When ScCuSn (space group P63mc) (no spin) is calculated with r2SCAN meta-GGA, the energy of formation is -0.6 eV per atom.
We ran DFT (PBE) on tetragonal NbRbF6 (space group I4_1) and found that its net moment is 0.0 μB per atom.
We ran r2SCAN meta-GGA on LiMgPtAs (space group F-43m) (no spin) and found that its energy of formation is -0.5 eV per atom.
We ran r2SCAN+rVV10 on Li2HgGeSe4 (space group Pmn21) and found that its volume is 24 Å³ per atom.
We ran r2SCAN+rVV10 on orthorhombic TlKI2 (space group Amm2) and found that its volume is 39 Å³ per atom.
When rhombohedral SrRbF3 (space group R-3) is calculated with HSE06 hybrid DFT, the net moment is 0.0 μB per atom.
We ran r2SCAN+U on rhombohedral MoMn2NiO6 (space group R3) (remark: the magnetic order is undecided) and found that its lead of parallel spins over the best other order is -23 meV per magnetic atom.
We ran r2SCAN meta-GGA on rhombohedral Cu3K3As2 (space group R-3m) and found that its density is 3.89 g/cm³, its energy above competing phases is -18 meV/atom and its cohesive energy is 2.89 eV/atom.
When ScHf2NbAu2 (space group P4/mmm) is calculated with r2SCAN meta-GGA, the net moment is 0.0 μB per atom.
We ran r2SCAN+rVV10 on V2O2(OH)3 (space group Cm) and found that its density is 3.63 g/cm³, its energy above competing phases is 0 meV/atom and its cohesive energy is 5.09 eV/atom. As measured, V2O2(OH)3 (haggite, C2/m) has a density of 3.53 g/cm³.
We ran r2SCAN meta-GGA on Ti2AlC MAX phase (space group P63/mmc) and found that its shear modulus is 123 GPa and its Young's modulus is 289 GPa. Experimentally, it has a shear modulus of 119 GPa (polycrystal, resonant ultrasound spectroscopy) and a Young's modulus of 277.6 GPa (300 K, resonant ultrasound spectroscopy).
We ran r2SCAN meta-GGA on tetragonal UBiSe (space group P4/nmm) and found that its calculated band gap is 0.0 eV.
When triclinic PbAsF7 (space group P-1) is calculated with HSE06 hybrid DFT, the calculated least direct gap is 6.07 eV.
We ran DFT (PBE) on orthorhombic AlRhGd (space group Pnma) and found that its largest atomic moment is 6.96 μB, its magnetisation is 0.00 T, its size of the spin polarisation at Fermi level is 0.0 % and its lead of parallel spins over the best other order is -4 meV per magnetic atom.
When tetragonal AlPt4Si (space group P4/nmm) is calculated with DFT (PBEsol), the density is 14.91 g/cm³ and the states at Fermi level is 0.17 per eV per atom.
We ran a Pourbaix diagram (r2SCAN, with tabulated energies of ions and oxides) on tetragonal MoTaLiO6 (space group P-42_1m) (pH: 7) and found that its driving force to decompose in water at pH 7 and 1.23 V is 0.09 eV per atom, its share of its atoms other than O and H that dissolve or leave as gas at pH 7 and 1.23 V is 64 % and its volume of the solids with oxygen that it turns into at pH 7 and 1.23 V, over its own is 0.5.